Computed values

1. NaLiHSiB3O8 [P21/c]: LDA formation energy -2.6 eV/atom
2. orthorhombic Zn4Si2O7(OH)2·H2O [Imm2, No. 44]: B3LYP incompressibility 83 GPa [measured: bulk modulus = 74.2 GPa (hemimorphite, single crystal, 298 K, adiabatic, Hashin-Shtrikman average from single-crystal moduli, Brillouin spectroscopy)]
3. double perovskite Ca2AlNbO6, at the r2SCAN+D4 geometry: r²SCAN (remark: of the electrons alone, at long wavelengths) refractive index 2.06, optical birefringence 0.0164
4. triclinic KSbSe2 [P-1, No. 2]: LDA formation energy -0.7 eV/atom
5. α-V2O5: PBE formation energy -2.3 eV/atom [measured: formation enthalpy = -1551 kJ/mol (orthorhombic, 298 K)]
6. CdSnP2 chalcopyrite, cell and ions relaxed in r2SCAN+rVV10: G0W0 from PBE calculated band gap Eg 0.9 eV [measured: band gap = 1.17 eV]
7. C15 NbCo2 [Fd-3m]: r²SCAN+D3 formation energy -0.1 eV/atom [measured: formation enthalpy = -13.7 kcal/mol (298 K)]
8. smithsonite (ZnCO3) [R-3c]: vdW-DF2 incompressibility 108 GPa [measured: bulk modulus = 124 GPa]
9. lead chlorapatite (Pb5(PO4)3Cl): HSE06+D3 ε∞ 3.97
10. aragonite CaCO3 [Pnma, No. 62]: r²SCANh calculated band gap Eg 5.9 eV
11. defect chalcopyrite HgGa2Se4: HSE06 mean atomic volume 26 A^3/atom
12. TiRh3 [Pm-3m]: BEEF-vdW formation energy -0.6 eV/atom
13. rocksalt HfN: r²SCAN rigidity modulus μ of the isotropic aggregate 167 GPa, Young's modulus of a randomly oriented polycrystal 422 GPa, orientation-averaged Poisson's ratio 0.259, C11 628 GPa, C12 124 GPa, C13 124 GPa [measured: shear modulus = 141 GPa (isotropic average), Young's modulus = 498 GPa (rock salt, orientation average from single-crystal elastic constants), Poisson's ratio = 0.25 (cubic), C11 = 679 GPa (295 K, neutron scattering), C12 = 119 GPa (rock salt)]
14. rhombohedral Th3N4 [R-3m, No. 166]: PBE formation energy -1.6 eV/atom [measured: formation enthalpy = -1300 kJ/mol (298 K)]
15. zincblende BeTe: HSE06+D3 mean atomic volume 21 A^3/atom
16. Heusler Co2TiGa: LAK mean atomic volume 13 A^3/atom [measured: volume = 12.47 Å³/atom (diffraction)]
17. orthorhombic RbCuZrS3 [Cmcm, No. 63]: vdW-DF2 mean atomic volume 24 A^3/atom
18. chalcopyrite ZnSnP2 [I-42d, No. 122]: rev-vdW-DF2 (remark: without LO-TO splitting) top zone-centre optical mode 343 1/cm
19. orthorhombic La2ZrS5 [Pnma, No. 62]: HSE06 a-axis lattice constant 11.562 Å, b-axis lattice constant 8.178 Å, lattice parameter c 7.417 Å [measured: a = 11.478, b = 8.201, c = 7.38 Å (100 K, diffraction, on the paper's own axes)]
20. delta-NbNi3: PBE formation energy -0.3 eV/atom [measured: formation enthalpy = -127.2 kJ/mol (powder, calorimetry)]
21. pyrope (Mg3Al2Si3O12): BLYP (remark: the highest of several) ωLO(Γ) 995 1/cm
22. L12 ZrRh3: rVV10 incompressibility 204 GPa
23. monoclinic B4C [Cm, No. 8]: r²SCAN+rVV10 formation energy -0.1 eV/atom [measured: B4C (R-3m): formation enthalpy = -71 kJ/mol (298 K)]
24. Rb(H2SeO3)(HSeO3) [P212121]: optB88-vdW calculated minimum direct band gap 4.01 eV [measured: optical gap = 4.84 eV (single crystal, 293 K, optical absorption edge)]